DFT results

We ran PBEsol on lithium azide (space group C2/m) (remark: without LO-TO splitting) and found that its highest zone-center phonon frequency is 2235 cm-1. In experiments on LiN3 (C2/m), the highest zone-centre phonon is 2092 cm⁻¹ (infrared-active asymmetric azide stretch).
When MgCdZnO3 (space group P6_3mc) is calculated with PET-OMAD-S (machine-learned potential) (remark: without LO-TO splitting), the highest zone-center phonon frequency is 585 cm-1.
When HgInSe (space group P-6m2) is calculated with r2SCAN (remark: without LO-TO splitting), the highest zone-center phonon frequency is 213 cm-1.
When HgZnSe2 (space group P-4m2) is calculated with Stillinger-Weber (force field) (remark: without LO-TO splitting), the highest zone-center phonon frequency is 310 cm-1.
We ran BEEF-vdW on SrMoF6 (space group P312) (remark: without LO-TO splitting) and found that its highest zone-center phonon frequency is 576 cm-1.
We ran r2SCAN on MgYAuGa (space group F-43m) (-1% uniaxial strain along [110]) (remark: without LO-TO splitting) and found that its highest zone-center phonon frequency is 219 cm-1.
When Sc2CH2 (space group P-3m1) (biaxially strained by -0.5% in the (0001) plane) is calculated with HSE06 (remark: without LO-TO splitting), the highest zone-center phonon frequency is 1181 cm-1.
We ran r2SCAN on InAlSb2 (space group P3m1) (biaxially strained by -1.5% in the (0001) plane) (remark: without LO-TO splitting) and found that its highest zone-center phonon frequency is 313 cm-1.
We ran r2SCAN on Ba2V2Se2OF2 (space group I4/mmm) (+0.75% [100] uniaxial strain) (remark: not the ground state; without LO-TO splitting) and found that its highest zone-center phonon frequency is 360 cm-1.
We ran PBEsol on Ti4AlO2S (space group P-6m2) (remark: without LO-TO splitting) and found that its highest zone-center phonon frequency is 472 cm-1.
When Ba3Bi2 (space group P-3m1) (on the lattice of Sr3Bi2) is calculated with r2SCAN (remark: without LO-TO splitting), the highest zone-center phonon frequency is 122 cm-1.
We ran r2SCAN on D0a TiCu3 (-2% [010] uniaxial strain) (remark: without LO-TO splitting) and found that its highest zone-center phonon frequency is 277 cm-1.
We ran HSE06 on Na2MoF5 (space group P4/mmm) (remark: not the ground state; without LO-TO splitting) and found that its highest zone-center phonon frequency is 635 cm-1.
When BaPdZn2 (space group R-3m) is calculated with PET-OMAD-S (machine-learned potential) (remark: without LO-TO splitting), the highest zone-center phonon frequency is 187 cm-1.
When chalcopyrite magnesium silicon arsenide (pressurized to 2 GPa) is calculated with r2SCAN (remark: without LO-TO splitting), the highest zone-center phonon frequency is 405 cm-1.
We ran r2SCAN on MgCu2Ga (space group P4/mmm) (+2.4% shear strain between [100] and [001]) (remark: without LO-TO splitting) and found that its highest zone-center phonon frequency is 308 cm-1.
We ran PBEsol on Co4P4SeS3 (space group R3) (biaxially strained by +2.4% in the (10-10) plane) (remark: without LO-TO splitting) and found that its highest zone-center phonon frequency is 453 cm-1.
We ran PBEsol on Sc2CSb (space group P6_3/mmc) (remark: without LO-TO splitting) and found that its highest zone-center phonon frequency is 532 cm-1.
When VPbO2 (space group R-3m) (+1% [11-20] uniaxial strain) is calculated with SevenNet-l3i5 (machine-learned potential) (remark: without LO-TO splitting), the highest zone-center phonon frequency is 476 cm-1.
We ran r2SCAN on TiV2 (space group Fd-3m) (remark: without LO-TO splitting) and found that its highest zone-center phonon frequency is 310 cm-1.
We ran HSE06 on TiZn2Si (space group P4/mmm) (remark: without LO-TO splitting) and found that its highest zone-center phonon frequency is 334 cm-1.
We ran PBEsol on BaCu2GaGe (space group I-4m2) (remark: without LO-TO splitting) and found that its highest zone-center phonon frequency is 185 cm-1.
When ZrAgGa2 (space group P4/mmm) (at 6 GPa) is calculated with r2SCAN (remark: without LO-TO splitting), the highest zone-center phonon frequency is 242 cm-1.
We ran PBEsol on CoCu5 (space group Cmmm) (remark: without LO-TO splitting) and found that its highest zone-center phonon frequency is 269 cm-1.